DFT results

formula & symmetry & system & functional & remark & volume per atom [Å³/atom] & experimental value \\
\hline
AlTiBiLaO6 & No. 146 & - & MACE-MPA-0 (machine-learned potential) & - & 12.0 & - \\
AgAu4Ni & No. 123 & - & PBEsol & - & 15.8 & - \\
ZnCu2GeS3Te & No. 8 & - & PBEsol & - & 20.0 & - \\
Cd2CaCs2S4 & No. 12 & +2.4% uniaxial deformation along [100] & MACE-MPA-0 (machine-learned potential) & - & 30.7 & - \\
SnSiO4 & I-4 & - & GAM & - & 18.4 & - \\
WTiSe3Te & P3m1 & -3% biaxial strain in the (0001) plane & rVV10 & - & 22.2 & - \\
GaNiZnBa & No. 160 & - & HSE06 & - & 23.4 & - \\
2H-silicon carbide & No. 186 & - & PET-OMAD-S (machine-learned potential) & - & 10.4 & volume = 10.34 Å³/atom (diffraction) \\
Tl2HSBr & No. 11 & -1% uniaxial deformation along [100] & PBEsol & - & 25.2 & - \\
Ga4TeS3 & No. 156 & - & r²SCAN+rVV10 & - & 23.6 & - \\
BeTe & P42/mnm & at 2 GPa & PBEsol & - & 22.4 & - \\
EuB2 & No. 139 & - & HSE12s & not the ground state & 17.1 & - \\
Pd2BaGe & No. 166 & - & BEEF-vdW & - & 24.4 & - \\
FeGeO3 (iron metagermanate) & No. 51 & - & rVV10 & doubtful: two programs disagree under rVV10 & 12.0 & FeGeO3 (C2/c): volume = 11.36 Å³/atom (diffraction) \\
PbSrBa2Se4 & No. 10 & (001)-plane biaxial strain: +2.25% & PBEsol & - & 32.7 & - \\
KS8 & No. 119 & - & LDA & - & 25.6 & - \\
KNbO3 (potassium niobium oxide) & No. 38 & - & r²SCAN & - & 13.0 & volume = 12.94 Å³/atom (diffraction) \\
TiAg2BaF8 & No. 10 & (100)-plane biaxial strain: +1.5% & r²SCAN+rVV10 & - & 15.5 & - \\
NaGaO2 (sodium gallate) & No. 166 & (0001)-plane biaxial strain: +3% & HSE06 & - & 10.7 & unstrained NaGaO2 (Pna21): volume = 13.12 Å³/atom (diffraction) \\
AlTi2 & No. 194 & - & r²SCAN+D3(BJ) & - & 16.1 & - \\
SnSc & No. 63 & - & HSE06 & - & 23.6 & - \\
In2Te5 (diindium pentatelluride) & No. 87 & (001)-plane biaxial strain: -3% & PET-OMAD-S (machine-learned potential) & - & 31.6 & unstrained In2Te5 (C2/c): volume = 35.19 Å³/atom (diffraction) \\
CuPd2Nb & No. 123 & - & HSE06 & - & 15.0 & - \\
Mg3SSe2 & Immm & - & BEEF-vdW & - & 20.0 & - \\